Computed values

* BiAgCsCl₆ (100) in C2, film thickness 10.7 Å: HSE06 calculated bandgap 0.00 eV
* Ti2Rh3Cu in P-3m1, (10-10) surface, 3.7 Å film: PBEsol calculated bandgap 0.00 eV
* hexalithium uranate (101̄1) in R3̄m, film thickness 10.3 Å: HISS+SOC calculated bandgap 4.79 eV
* ZnCdSSe (100) in Pmn2₁, film thickness 4.0 Å: HSE06 calculated bandgap 3.50 eV [expt.: Cd0.5Zn0.5S0.5Se0.5 (wurtzite, P63mc): band gap = 2.45 eV (film, 300 K, optical transmission)]